According to r2SCAN meta-GGA, AlZr6N4 (#63) has a total magnetic moment per atom of 0.00 μB/atom.

According to r²SCAN+rVV10, MgZnTe2 (P-4m2) has a total magnetic moment per atom of 0.00 μB/atom.

At the r²SCAN+rVV10 level, Ti5BeSb3 (#193) (spin polarisation off) shows a bulk elastic modulus of 130 GPa.

At the r2SCAN meta-GGA level, PtZn4 (#8) shows an atomic volume of 14.6 Å³/atom.

According to HSE06 hybrid DFT, Zn2OSe (#122) has an atomic volume of 16.6 Å³/atom.

According to r2SCAN meta-GGA, Zn4As2Br3(110) (#205) (remark: may be polar) has a surface energy γ of 0.48 J/m^2.

According to r2SCAN meta-GGA, Cu2BeSiSe4 (#121) has a formation energy per atom of -0.48 eV/atom.

According to Boltzmann equation in r²SCAN+rVV10, LiGe3As3 (C2/m) (temperature: 300) has a directionally averaged lattice thermal conductivity κ_L at room temperature from the r2SCAN phonon BTE of 6.78 W/(m K), a lowest directional κ_L at room temperature (r2SCAN+vdW) of 1.82 W/(m K), a lattice thermal conductivity anisotropy κ_max/κ_min at room temperature (dispersion-corrected r2SCAN) of 7.8, a r2SCAN+vdW average phonon linewidth-to-frequency ratio at room temperature of 2.0 % and a fractional contribution of intermode tunnelling to κ_ph at room temperature from the phonon Boltzmann equation in r2SCAN of 1.37 %.

Measurements on LiAlO2 (P41212) find a thermal conductivity of 13.5 W/(m K) (300 K, experimental value quoted from Ortiz et al.). At the r²SCAN+rVV10 level, layered alpha-LiAlO2 (temperature: 300, grain: 20) shows a lattice thermal conductivity along the most conductive direction at room temperature (BTE, r2SCAN) of 33.09 W/(m K), an isotopically pure average lattice thermal conductivity at room temperature (r2SCAN, BTE) of 27.05 W/(m K), a four-phonon contribution to the total scattering rate of heat-carrying phonons at room temperature (BTE, r2SCAN) of 14.2 %, a thermal-conductivity-weighted median phonon mean free path at room temperature from r2SCAN BTE calculations of 17.4 nm, a r2SCAN phonon thermal conductivity in the a direction at room temperature from Boltzmann transport theory of 33.09 W/(m K) and a r2SCAN lattice thermal conductivity κ_L in the b direction at room temperature from the phonon Boltzmann equation of 33.09 W/(m K).

According to r²SCANh, YMg3Al5C6 (#8) has an atomic volume of 12.2 Å³/atom.

According to Boltzmann equation in r²SCAN, Pd3Pt5Se8 (Pm) (temperature: 300, grain: 50) has a directionally averaged lattice thermal conductivity κ_L at room temperature from the r2SCAN phonon BTE of 11.93 W/(m K), a lattice contribution to the thermal conductivity along the least conducting axis at room temperature, calculated by solving the BTE with the r²SCAN functional of 10.45 W/(m K), a ratio of maximum to minimum directional lattice thermal conductivity at room temperature from the Boltzmann transport equation with the r2SCAN functional of 1.29, an average phonon broadening relative to mode frequency at room temperature from the BTE with the r2SCAN functional of 0.48 %, a fractional contribution of intermode tunnelling to κ_ph at room temperature from the phonon Boltzmann equation in r2SCAN of 0.97 % and an average lattice thermal conductivity at room temperature for a grain size of 50 nm (r2SCAN) of 3.6 W/(m K).

At the r2SCAN meta-GGA level, ErYSe2 (#123) shows a shear modulus of 35 GPa and an E of 94 GPa.